Computed values

orthorhombic ZrMoGe (Pnma, no. 62), (001) surface, 16.6 Å thick layer by r2SCAN-L (remark: doubtful: it includes the strain energy of another functional's geometry) -> surface energy 2.10 J/m²
monoclinic Sc3Zn9Al2 (C2/m, no. 12), V_Al (q = 0), periodic cell with 28 atoms by HSE06 -> density of states within about 0.4 eV of the Fermi level 0.385 states/eV per atom
HgZn2S2Se (R3m), (11-20) surface, 3.9 Å film by vdW-DF3-opt1 -> ionization potential 6.15 eV
monoclinic Zr3NbBi (C2/m, no. 12), (001) surface, 11.0 Å thick layer by r2SCAN -> surface energy 0.76 J/m²
hexagonal CaMg6Cu6 (P6/mmm, no. 191), V_Mg (q = 0) (15-fold site), periodic cell with 39 atoms by BEEF-vdW -> density of states within about 0.4 eV of the Fermi level 0.446 states/eV per atom
hexagonal Ti5Ge3 (P63/mcm, no. 193), vanadium-on-titanium substitution (8-fold site), substituted fraction x = 1/20 by PET-MAD-S 1.6 (machine-learned potential) -> substitution energy 0.33 eV
B20 PtAl (P213), Ir substituting for Al, 1 in 32 by r2SCAN+D3(BJ) -> density of states within about 0.4 eV of the Fermi level 0.251 states/eV per atom
Mn5Si3-type Y5Si3, Pd_Y (15-fold site), substituted fraction x = 1/20 by PBEsol+DMFT -> largest lasting moment of a d shell in the paramagnet 0.027 μB, largest instantaneous moment of a d shell 0.731 μB
Rb2K2CdP2 (R-3m), (11-20) surface, 14.5 Å film by HSE06 -> electron affinity 2.03 eV
monoclinic Cd3AsI3 (Pm, no. 6), Al_Cd (site 3 of 3), substituted fraction x = 1/12 by PET-OMat-S+D3(BJ) (machine-learned potential) -> substitution energy 0.10 eV
2H-CdI2 by rev-vdW-DF2 -> volume 36.1 Å³ per atom [observed: CdI2 (P3m1): volume = 35.47 Å³/atom (diffraction)]
tetragonal Pt2AuCu9 (P4/mmm, no. 123), Pt_Cu (q = 0) (site 4 of 4), periodic cell with 48 atoms by HSE06 -> density of states within about 0.4 eV of the Fermi level 0.221 states/eV per atom
rhombohedral Ag5Al3 (R3m, no. 160), Si_Al (site 1 of 3), substituted fraction x = 1/12 by r2SCAN+rVV10 -> substitution energy 0.56 eV
tetragonal Ru6IrAg (P4/mmm, no. 123), V_Ir (q = 0), supercell size: 32 atoms, reference: pure elements by PET-OMat-S (machine-learned potential) -> defect formation energy 3.52 eV
monoclinic Y2Hf2N3 (C2/m, no. 12), (010) surface, 8.4 Å thick layer by PET-OMAD-S (machine-learned potential) -> surface energy 1.82 J/m²
tetragonal ordered Ba0.8Ca0.2F2 (I4/m, no. 87), (100) surface, 9.5 Å thick layer by LDA -> ionization potential 5.13 eV
orthorhombic Sc4BiSe3 (Pmmm, no. 47), Bi_Se (q = 0) (site 1 of 2), periodic cell with 32 atoms by r2SCAN -> mean outward shift of the defect site's first shell of neighbours 0.131 Å, largest shift of a host atom 0.138 Å
tetragonal Ta5Mo4 (I4/mmm, no. 139), (100) surface, 14.5 Å thick layer by r2SCAN -> mean distance to the nearest neighbour 2.710 Å, distance between the film's outermost nuclei 13.01 Å, shortest distance between two atoms 2.564 Å
orthorhombic In4AlP4As (Imm2, no. 44), Sn_In (site 3 of 4), substituted fraction x = 1/12 by r2SCAN+D3(BJ)-ATM -> calculated widest gap near the Fermi level 1.077 eV, calculated gap between filled and empty levels 0.000 eV
tetragonal Ba2CoAgN (P4/mmm, no. 123), B_N, substituted fraction x = 1/6 by HSEsol -> density of states within about 0.4 eV of the Fermi level 0.405 states/eV per atom
WIr, (110) surface slab, thickness ≈ 8 Å, indexed as {100} in the underlying cubic cell, Ni substituted for the outermost Ir by HSE06 -> density of states within about 0.2 eV of the Fermi level 0.457 states/eV per atom
B1 InP, W_In, doped with 25% tungsten by SOGGA -> density of states within about 0.4 eV of the Fermi level 0.593 states/eV per atom
monoclinic PtCuZn3 (C2/c, no. 15), (001) surface, 6.5 Å thick layer by PBEsol -> surface energy 1.22 J/m²
rhombohedral FeCuO3 (R-3, no. 148), Fe_i (q = 0), supercell size: 40 atoms, reference: pure elements by PBEsol (remark: not the ground state) -> defect formation energy -0.01 eV
monoclinic Hf2TiS2Se4 (C2/m, no. 12), atomically thin sheet, 2L by rVV10 -> electron affinity 5.49 eV
monoclinic Ru2IrRhCo (C2/c, no. 15) by r2SCAN (remark: doubtful: it includes the strain energy of another functional's geometry) -> energy of mixing from Ru2Rh2Co and Ru2Ir2Co in the Immm structure -4.812 meV/atom
tetragonal TiVZn4 (P4/mmm, no. 123), (110) surface, 9.6 Å thick layer by PBEsol (remark: doubtful) -> mean distance to the nearest neighbour 2.606 Å, distance between the film's outermost nuclei 7.869 Å, shortest distance between two atoms 2.549 Å
tetragonal Rb2ZrCl4Br2 (I4/m, no. 87), (101) surface, 11.9 Å thick layer by PET-MAD-S 1.6+D3(BJ) (machine-learned potential) -> surface energy 0.15 J/m²
tetragonal ordered Ge0.125Si0.875 (P-4m2, no. 115), Ge_Si (q = 0) (site 1 of 4), periodic cell with 64 atoms by DD-RSH-CAM -> calculated widest gap near the Fermi level 1.042 eV, calculated gap between filled and empty levels 1.042 eV
SnHgS2 (P-1), (100) surface, 3.7 Å film by HSE06 -> density of states within about 0.2 eV of the Fermi level 0.167 states/eV per atom
tetragonal ZrTiPd (P4/mmm, no. 123), (110) surface, 9.0 Å thick layer by MVS -> work function 3.78 eV
ZrRuAl (P-62m), (10-10) surface, 21.0 Å film by r2SCAN -> density of states within about 0.2 eV of the Fermi level 0.647 states/eV per atom